First-principles data

According to evGW@r²SCAN, zinc metasilicate (ZnSiO3) (Ibam) has a calculated electronic band gap of 7.32 eV. According to hybrid DFT (HSE06), Ag2HgGeSSe3 (Cm) (+0.5% biaxial strain in the (001) plane) has a calculated minimum direct band gap of 0.744 eV. At the DFT-LDA level, La4Se3O (Pm-3m) shows a DOS within ~0.4 eV of EF of 0.528 states/eV per atom, a GH of 44.46 GPa, a Hill Young's modulus EH of 114.6 GPa, a highest zone-center phonon frequency of the computed cell of 224.0 1/cm, a polycrystalline Poisson's ratio ν (Hill average) of 0.288 and a longitudinal wave speed cL in a polycrystal of 4.682 km s⁻¹. At the DFT (r2SCAN) level, Mn3Ge4S3Se4 (R3m) (remark: not the ground state) shows a magnetic moment per atom of 1.07 μB per atom. At the DFT (PBEsol) level, CaMg2Sb2 (P-3m1) (at 8 GPa) shows a calculated minimum direct band gap of 1.421 eV. According to MS2, cesium potassium silver oxide (CsKAg2O4) (C2) (remark: doubtful) has a me* of 1.79 m₀. According to DFT-LDA, silver cadmium titanium telluride (Ag2CdTiTe4) (I-42m) (remark: doubtful: it includes the strain energy of another functional's geometry) has an enthalpy of formation of -0.20 eV per atom. According to DFT (PBEsol), magnesium zinc phosphide (MgZn2P2) (P-3m1) has a calculated minimum direct band gap of 1.266 eV. At the r²SCAN+D3(BJ)+SOC level, BaZnGa intermetallic (Imm2) (lattice parameters set to SrZnGa values) shows a DOS within ~0.2 eV of EF of 0.582 states/eV per atom. At the hybrid DFT (HSE06) level, ordered In0.5Al0.5Se (I4/mcm) shows a DOS within ~0.4 eV of EF of 0.094 states/eV per atom, a GH of 23.07 GPa, a Hill Young's modulus EH of 55.51 GPa, a C11 of 58.20 GPa, a C12 of 20.10 GPa and a C13 of 9.06 GPa. According to DFT (PBEsol), manganese indium gallium telluride (MnInGaTe4) (I-4) (lattice parameters set to MgInGaTe4 values) has an average nearest-neighbor distance of 2.685 angstrom and a mean distance between the manganese site and the 4 closest atoms of 2.713 angstrom. At the SCAN level, MgCo2Al3 intermetallic (P4/mmm) (lattice parameters set to MgRu2Al3 values) shows a magnetic moment per atom of 0.23 μB per atom. According to DFT (PBEsol), Ca2Au3Si (Pmm2) (on the lattice of Sr2Au3Si) has a DOS within ~0.2 eV of EF of 0.444 states/eV per atom, an intraband plasma frequency ωp (isotropic average) of 4.792 eV and a direction-averaged resistivity scaling figure of merit (ρ0λ) of 15.49 10⁻¹⁶ Ω m². At the r²SCAN+rVV10 level, CrSbF6 (R-3) (lattice parameters set to MoSbF6 values) shows a calculated electronic band gap of 2.68 eV. At the hybrid DFT (HSE06) level, La2NiCu intermetallic (Amm2) shows a DOS within ~0.2 eV of EF of 0.765 states/eV per atom and a Fermi-surface average of vF of 3.495 10⁵ m/s. At the DFT (r2SCAN) level, Ca4TiN4 (P-1) shows a mean atomic volume of 15.7 A^3/atom. Measurements on Ca4TiN4 (P-1) find a volume of 15.77 Å³/atom (diffraction).